Formula; Symmetry; System; experiment; Method; Remark; Result
SrPbWO6; P312; -; -; r2SCAN meta-GGA; -; effective mass of electrons 0.50 m_e
Cu3AsS4; P-43m; -; Cu3AsS4 (Pmn21): formation enthalpy = -172.2 kJ/mol (powder, 298 K, EMF); SCAN; doubtful: it includes the strain energy of another functional's geometry; formation enthalpy -0.3 eV/atom
Pb2HgSeTe2; Imm2; -; -; r2SCAN meta-GGA; -; density of states within about 0.2 eV of the Fermi energy 0.295 states/eV per atom
delta-AuSn; -; -; -; DFT (PBEsol); -; frequency of the lowest Γ-point optical mode (negative values denote imaginary frequencies) 53.40 cm-1
RuSn2; I4/mcm; -; volume = 19.37 Å³/atom (diffraction); PET-OMAD-S (machine-learned potential); -; volume 19 A^3/atom
Sn2Ge2S3Se; Cm; -; -; r2SCAN meta-GGA; doubtful: it relaxed to a cell whose proportions differ from the given one's by over 8%; frequency of the lowest Γ-point optical mode (negative values denote imaginary frequencies) 57.05 cm-1
Li2HgSiTe4; I-42m; -; -; r2SCAN meta-GGA; -; "density 5.109 g/cm³; avg. NN distance rNN 2.620 Å; unit cell dimension a 6.228 Å; lattice constant c 12.62 Å; average nearest-neighbor distance at the 4-coordinate Li site 2.727 Å"
TaTi2Co9; P-3m1; -; -; MACE-MPA-0 (machine-learned potential); -; "Hill-averaged shear modulus GH 87.96 GPa; Hill-averaged Young's modulus 230.5 GPa; highest Γ-point phonon frequency of the simulation cell 280.0 cm-1; polycrystalline Poisson's ratio ν (Hill average) 0.310; polycrystalline longitudinal elastic wave velocity vl 5.829 km s⁻¹; isotropic aggregate VS 3.057 km s⁻¹"
ordered Cs0.5Rb0.5Br; R-3m; at 3 GPa; -; HISS; -; theoretical band gap 6.4 eV
InAl2P3; P3m1; +1% biaxial strain in the (0001) plane, other dimensions held; -; revM06; -; theoretical band gap 3.3 eV
B1 silicon carbide; -; -; SiC (β, F-43m): formation enthalpy = -65 kJ/mol (298.15 K); RPA@r2SCAN; -; formation enthalpy 0.5 eV/atom
CuZr2N; R3m; -; -; PET-OMat-S (machine-learned potential); -; "elastic tensor component C44 38.84 GPa; polycrystalline Poisson's ratio ν (Hill average) 0.338; polycrystalline longitudinal elastic wave velocity vl 5.298 km s⁻¹; isotropic aggregate VS 2.619 km s⁻¹; Debye temperature from elastic constants 350.3 K"
NaGaS2; I4/mcm; -; -; HSE06 hybrid DFT; -; volume 22 A^3/atom
potassium hexafluoroplatinate(V); R-3; -; -; HSE06 hybrid DFT; -; theoretical band gap 0.0 eV
HfV2C2N; P3m1; -; -; PET-OMat-S (machine-learned potential); without LO-TO splitting; highest phonon wavenumber at q = 0 (without LO–TO splitting) 657 cm-1
ZrNi2P2; I4/mmm; -; -; HSEsol; -; theoretical band gap 0.0 eV
Ba3MgN; Pm-3m; -; -; optB88-vdW; -; theoretical band gap 0.0 eV
Sc5Nb2O12; C2/m; -0.5% equibiaxial strain in (100); -; PBEsol+DMFT; -; "maximum long-time d-shell magnetic moment in the paramagnetic phase 0.052 μB; highest instantaneous on-site magnetic moment of the d electrons 1.411 μB; quasiparticle mass enhancement 1/Z 1.097"
Ti3Cu4; I4/mmm; -; -; r2SCAN+D3(BJ)-ATM; -; magnetization M 0.1 μ_B/atom
RuAl; Pm; -; -; HSE06 hybrid DFT; -; density of states within about 0.2 eV of the Fermi energy 0.416 states/eV per atom
LiCaIrH6; F-43m; -; -; N12; -; effective mass of electrons 0.51 m_e
NiAuIn; Imma; +2% [010] uniaxial strain; -; r2SCAN meta-GGA; -; "density of states within about 0.2 eV of the Fermi energy 0.419 states/eV per atom; strain energy Es 1.688 meV/atom; σ_uniaxial (tensile > 0) 1.529 GPa"
Ru2Ti2CN; Pm; -; -; WC; -; density of states within about 0.2 eV of the Fermi energy 0.679 states/eV per atom
CsAuS; Cmcm; -; -; HSE06 hybrid DFT; -; theoretical band gap 2.8 eV